First-principles data

Q: What does DFT-PBEsol give for rhombohedral ordered In₀.₃₇₅Ga₀.₆₂₅As [R3m, rhombohedral] (at 4 GPa)?
A: The mean atomic volume is 23 Å^3/atom.

Experimentally, Pr2O2Te (I4/mmm) has a volume of 21.16 Å³/atom (diffraction).
Q: What does DFT-PBEsol give for Pr2O2Te [P-3m1]?
A: The mean atomic volume is 20 Å^3/atom.

Experiment gives NbF5 (C2/m) at ambient pressure a volume of 14.72 Å³/atom (diffraction).
Q: What does HSE06+D3 give for tetragonal niobium pentafluoride (NbF₅) [P4/n, tetragonal] (at 3 GPa)?
A: The mean atomic volume is 13 Å^3/atom.

Q: What does DFT-r2SCAN give for triclinic copper metavanadate (CuV₂O₆) [P1̄, triclinic] (-0.8% biaxial strain in the (001) plane)?
A: The mean atomic volume is 12 Å^3/atom.

Task: estimate the DFT-r2SCAN result for Hf4Ti2SiGe3 [Amm2] (+2.4% uniaxial strain along [100]).
Answer: mean atomic volume 18 Å^3/atom

Task: estimate the PET-OMat-S (machine-learned potential) result for trigonal Co₂SbO₆ [P3̄1m, trigonal].
Answer: mean atomic volume 10 Å^3/atom

Task: estimate the MACE-MPA-0 (machine-learned potential) result for triclinic Cr₄Al₁₁ [P1̄, triclinic] (at 8 GPa).
Answer: mean atomic volume 14 Å^3/atom

Q: What does PET-OMat-S (machine-learned potential) give for orthorhombic K₂PtI₃Br [Amm2, orthorhombic]?
A: The mean atomic volume is 42 Å^3/atom.

Task: estimate the DFT-r2SCAN result for SrCu2Ga2 [P4/nmm].
Answer: mean atomic volume 19 Å^3/atom

Q: What does DFT-r2SCAN give for tetragonal Rh₂ZnPtBi₈ [I4/mmm, tetragonal]?
A: The mean atomic volume is 26 Å^3/atom.

Task: estimate the DFT-r2SCAN result for monoclinic Fe₃Au₈ [C2/m, monoclinic].
Answer: mean atomic volume 16 Å^3/atom

Q: What does r2SCAN+SOC give for LaCu5 [F-43m]?
A: The mean atomic volume is 15 Å^3/atom.

Q: What does PET-OMat-S (machine-learned potential) give for BaLaNiSbO6 [Cm] (at 2 GPa)?
A: The mean atomic volume is 13 Å^3/atom.

Q: What does DFT-PBEsol give for Nb2Ge [I4/mcm]?
A: The mean atomic volume is 17 Å^3/atom.

Q: What does MACE-MPA-0 (machine-learned potential) give for CaTlO6I [P312]?
A: The mean atomic volume is 15 Å^3/atom.

Q: What does EAM (force field) give for L12 PtCu₃?
A: The mean atomic volume is 12 Å^3/atom.

Task: estimate the DFT-r2SCAN result for triclinic ordered InAs₀.₄P₀.₄Sb₀.₂ [P1, triclinic] (P1 order with 56% unlike pairs).
Answer: mean atomic volume 29 Å^3/atom

Experiment gives UGe3 (Pm-3m) a volume of 18.60 Å³/atom (diffraction).
Task: estimate the DFT-HSE06 result for cubic UGe₃ [Pm3̄m, cubic].
Answer: mean atomic volume 18 Å^3/atom

Task: estimate the r2SCAN+D3(BJ)-ATM result for orthorhombic Sc₄P₃S [Cmmm, orthorhombic] (-1.6% biaxial strain in the (100) plane).
Answer: mean atomic volume 18 Å^3/atom

Task: estimate the PET-OMat-S (machine-learned potential) result for orthorhombic Ta₂Ni₅Pd₅ [Pmmm, orthorhombic].
Answer: mean atomic volume 14 Å^3/atom

Q: What does PET-OMat-S (machine-learned potential) give for Fe2Ni9Cu [P4/mmm]?
A: The mean atomic volume is 11 Å^3/atom.

Task: estimate the DFT (LDA) result for tetragonal Hf₂CoIn [P4/mmm, tetragonal] (remark: doubtful).
Answer: mean atomic volume 17 Å^3/atom

Task: estimate the DFT (LDA) result for cubic Ge₃P₄ [P4̄3m, cubic].
Answer: mean atomic volume 20 Å^3/atom

Q: What does DFT-PBEsol give for trigonal Hf₂NiCu₃AlGa [P3m1, trigonal] (at 5 GPa)?
A: The mean atomic volume is 14 Å^3/atom.

Experimentally, unstrained ZrSe3 (P21/m) has a volume of 23.89 Å³/atom (diffraction).
Q: What does r2SCAN+D3(BJ) give for ZrSe3 [P21/m] (+0.8% uniaxial strain along [001])?
A: The mean atomic volume is 24 Å^3/atom.

Q: What does SevenNet-0 (machine-learned potential) give for LaYAl2O6 [Imm2] (at 6 GPa)?
A: The mean atomic volume is 10 Å^3/atom.

Task: estimate the PET-MAD-S 1.6 (machine-learned potential) result for trigonal MgBeHg₂Te₄ [P3m1, trigonal].
Answer: mean atomic volume 32 Å^3/atom

Task: estimate the GFN1-xTB (tight binding) result for monoclinic ordered Sn₀.₆Ge₀.₄ [Cm, monoclinic].
Answer: mean atomic volume 20 Å^3/atom

Q: What does vdW-DF2 give for tetragonal In₃P₂Sb [I4/mmm, tetragonal] (at 3 GPa)?
A: The mean atomic volume is 26 Å^3/atom.

Q: What does DFT-PBEsol give for tetragonal V₂CrRu₉ [P4/mmm, tetragonal]?
A: The mean atomic volume is 13 Å^3/atom.

Q: What does DFT-PBEsol give for CsVCl6 [F-43m]?
A: The mean atomic volume is 32 Å^3/atom.

Q: What does PET-MAD-S 1.6+D3(BJ) (machine-learned potential) give for trigonal ordered Mg₀.₅Zn₀.₅Se [P3m1, trigonal] (+3% uniaxial strain along [0001])?
A: The mean atomic volume is 24 Å^3/atom.